{"compound": "PtSe₂ (platinum diselenide)", "system": "2D form, under an in-plane biaxial strain of +1.5%", "method": "PBEsol+SOC", "calculated E_g (direct) [eV]": 1.331}
{"compound": "CuZr", "space_group": "Cm", "method": "GGA-PBEsol", "average DOS within approximately ±0.2 eV of the Fermi level [states/eV per atom]": 0.979}
{"compound": "InGaSe₂", "system": "2D form", "method": "PBEsol+SOC", "calculated band gap E_g [eV]": 1.55}
{"compound": "YTaO₄ (yttrium tantalate)", "space_group": "P4̄m2", "method": "SevenNet-l3i5 (machine-learned potential)", "average volume per atom [Å³/atom]": 11.6, "expt.": "YTaO4 (P2/c): volume = 12.25 Å³/atom (diffraction)"}